First-principles data

* Y4MgIr (space group F-43m, cubic): r²SCAN bulk modulus 58 GPa
* Co2Ge (space group Pnma): r²SCAN bulk modulus 201 GPa
* Y3NiSn2 (space group Pnma): r2SCAN+rVV10 bulk modulus 73 GPa
* MgAg5Hg2 (space group Pbam, orthorhombic): r2SCAN+rVV10 bulk modulus 95 GPa
* MnRuGe (space group C2/m, monoclinic): r²SCAN bulk modulus 169 GPa
* AgCo4GaSe8 (space group F-43m, cubic): r²SCAN bulk modulus 92 GPa
* X2-Y2SiO5: r²SCAN bulk modulus 99 GPa [experiment: bulk modulus = 108 GPa (polycrystal, impulse excitation)]
* Y5Ni2Sb (space group I4/mcm, tetragonal): r²SCAN bulk modulus 67 GPa